Ga1 N1 V3 (Cmcm); r²SCAN (remark: the magnetic order is undecided); maximum atomic magnetic moment μ_max 0.51 Bohr magnetons; saturation magnetization 0.00 T; absolute DOS spin polarization at E_F 0.0 %; energy gain of the FM state over the most stable alternative spin configuration -4 meV per magnetic atom
ordered Mg0.75Zn0.25O (Cmmm); r²SCAN; net magnetic moment μ 0.00 μ_B/atom
B4 Sc1 W1 (Immm); r²SCAN; formation energy per atom -0.68 eV per atom
α-AlF3; r2SCAN+rVV10; calculated band gap E_g 9.19 eV [experimental value: band gap = 11.0 eV (approximate value)]
Cs6 Gd4 O9 (P-3m1); r²SCAN; mean atomic volume 24.9 Å³ per atom
Ac3 Sb1 Se3 (R3c); r2SCAN+rVV10; ρ 7.96 g/cm³; decomposition energy (negative if stable) 0 meV/atom; energy of cohesion 5.33 eV per atom
Bi1 Cd2 In1 O6 (R3); HSE06; calculated band gap E_g 1.62 eV
Ba1 F5 Sb1 (Pbcm); HSE06; calculated lowest direct bandgap 6.25 eV; calculated band gap with SOC 6.08 eV
Ra2Pd2CuTl (Cm); r²SCAN; formation energy per atom -0.32 eV per atom
{Ca6Lu6}[Al5Zr3](Al9Si3)O48:Ce; VASP (PBE); emission transition energy 2.598 eV; vibronic bandwidth (300 K) 214 meV
Nb1 O4 Y1 (I4_1/amd); r²SCAN; formation energy per atom -3.34 eV per atom
Ge1 Pr1 Ti1 (P4/nmm); r²SCAN; ρ 6.26 g/cm³; N(E_F) 0.64 per eV per atom
Lu2 O6 S1 (I-42m); r²SCAN; formation energy per atom -2.84 eV per atom
orthorhombic GeS, (100)-oriented surface; band alignment in G0W0 (on r2SCAN's bands); G0W0 ionization potential 5.58 eV; depth of the G0W0 conduction band minimum below the vacuum level at the most stable surface 3.72 eV [experimental value: GeS (Pnma): electron affinity = 4.11 eV (photoemission ionisation energy minus band gap); GeS (orthorhombic (GeS-type, Pnma)): ionisation energy = 5.7 eV (photoemission)]
Co1 Ga5 Ti1 (P4/mmm); BEEF-vdW; net magnetic moment μ 0.00 μ_B/atom
ottemannite Sn2S3 (Pnma), (001) surface; r2SCAN+rVV10; ionization potential 5.47 eV [experimental value: Sn2S3 (Pnma): ionisation energy = 4.66 eV (single crystal, XPS valence band edge and secondary electron cutoff)]